Calculated properties

Q: What does vdW-DF-cx give for CrSO₄ (C2/c, #15) (remark: doubtful: it includes the strain energy of another functional's geometry)?
A: The ΔHf is -1.46 eV/atom.

Q: What does DFT (PBEsol) give for B₅PAs₃Sb (R3m, #160) (-1% (0001) biaxial strain) (remark: doubtful: the gap is so narrow that the bands may be inverted)?
A: The hole effective mass (harmonic mean over directions) is 0.298 m_0.

Q: What does MS0 give for ordered In₀.₈Al₀.₂P₀.₈Sb₀.₂ (Imm2, #44) (+3% (001) biaxial strain) (remark: doubtful)?
A: The 589 nm extinction coefficient is 0.455.

Q: What does LDA (VWN) give for TiAu2Zn (P4/mmm)?
A: The N(E) within ~0.2 eV of EF is 0.842 states/eV per atom, the average Fermi velocity is 4.436 10⁵ m/s and the largest local magnetic moment (spin contribution) is 0.000 μB.

Q: What does v2-sregTM give for PdSr₂RaO₅ (Immm, #71) (+1.6% [010] uniaxial strain)?
A: The N(E) within ~0.2 eV of EF is 0.241 states/eV per atom.

Q: What does AM05 give for TaCr2AlC2 (P63/mmc)?
A: The N(E) within ~0.4 eV of EF is 0.622 states/eV per atom, the spin polarisation in the vicinity of the Fermi level is 23.53 % and the largest local magnetic moment (spin contribution) is 1.426 μB.

Task: estimate the PET-OMat-S (machine-learned potential) result for Al₈Pd₇Ag (Cm, #8).
Answer: isotropic shear modulus μ (Hill approximation) 33.69 GPa, VRH-averaged elastic modulus E 91.90 GPa, νH 0.364, isotropic aggregate VP 4.747 km s⁻¹, vt (polycrystal) 2.196 km s⁻¹ and Debye temperature (elastic) 293.0 K

Task: estimate the DFT (r2SCAN) result for Al₂Sc₂YN₅ (C2/m, #12) (+0.5% (001) biaxial strain).
Answer: lattice parameter along the a axis 5.449 Å, b 15.81 Å, cell parameter along the c axis 5.407 Å, ρ_calc 4.573 g/cm3, average nearest-neighbor distance ⟨dNN⟩ 2.138 Å and minimum distance from Sc to its nearest neighbors 2.181 Å

Task: estimate the DFT (LDA) result for VZrHf₂N₄ (Pmmm, #47) (P = 6 GPa).
Answer: magnetization M 0.00 μB/atom

Q: What does r²SCAN+rVV10 give for Ga₂InN₂Sb (P3m1, #156) (same cell size and shape as InAl₂N₂Sb)?
A: The average nearest-neighbor distance ⟨dNN⟩ is 2.103 Å and the d_avg (Ga site to first-shell neighbours) is 1.973 Å.

Task: estimate the hybrid DFT (HSE06) result for ZnCN₂ (R-3m, #166).
Answer: calculated Eg 3.36 eV
Experimentally, ZnCN2 (I-42d) has a band gap of 4.32 eV (indirect gap).

Q: What does DFT (PBEsol) give for Zr₆Hf₂ON (Fm-3m, #225) (-1% [110] uniaxial strain)?
A: The N(E) within ~0.2 eV of EF is 0.762 states/eV per atom, the E_strain is 1.225 meV atom⁻¹ and the uniaxial stress (+ tensile, − compressive) is -2.073 GPa.

Q: What does TASK give for GaTlZnSe₂Te₂ (C2, #5) (same cell size and shape as ZnInGaSe₂Te₂)?
A: The calculated Eg is 0.76 eV.

Q: What does DFT (PBEsol) give for Ti5Ru3 (P4/mmm) (+0.8% biaxial strain in the (100) plane)?
A: The N(E) within ~0.2 eV of EF is 0.712 states/eV per atom, the E_strain is 2.264 meV atom⁻¹ and the mean biaxial stress (tension positive) is 3.127 GPa.

Q: What does rVV10 give for CSe₂ (P4₂/mnm, #136) (P = 4 GPa) (remark: doubtful)?
A: The hole effective mass (harmonic mean over directions) is 0.481 m_0.

Task: estimate the WC result for Ag₅Hf₂ (I4/mmm, #139).
Answer: calculated Eg 0.00 eV